First-principles data

| Formula | Space group | System | Theory | Result | expt. |
|---|---|---|---|---|---|
| In₂Ga₃AlSb₅As | Cm | - | MACE-MPA-0+D3(BJ) (machine-learned potential) | longitudinal sound velocity vl (polycrystalline) 3.956 km s⁻¹; transverse acoustic velocity vT in polycrystalline form 2.097 km s⁻¹; Debye temperature derived from elastic moduli 225.6 K | - |
| Nb₄CN(010) surface | P2₁/m | 9.3 Å slab | r²SCAN | electronic density of states near the Fermi level (within about 0.2 eV) 0.686 states/eV per atom | - |
| ilmenite-type lithium tantalate(0001) surface | R-3 | 4.8 Å slab | PBE | ionization potential 6.62 eV | - |
| Ga₂TeSe | R3m | ultrathin sheet, 1L | HSE06@PBE | calculated electronic band gap 1.90 eV | GaTe0.5Se0.5 (alloy, monoclinic, C2/m): band gap 1.8 eV (nanostructure, photoluminescence) |
| B2 LiHg(110) surface | - | 4.6 Å slab | PBEsol | surface energy per unit area 0.63 J/m^2 | - |
| BaFe₂TiO₆ | R3 | Ta at the Ti position (Ta_Ti), 1 in every 4 substituted | PBE | unit-cell parameter a 5.413 Å; cell parameter along the c axis 14.62 Å; average distance from the dopant site to its 6 nearest neighbors 2.020 Å; ΔV_atom/V_atom 1.891 % | - |
| YCuAsP | P4/nmm | (100) surface, 3.8 Å film | r²SCAN | work function 4.35 eV | - |
| Mo₃SeS₅ | Cm | - | HSE06@PBE | calculated electronic band gap 1.20 eV | - |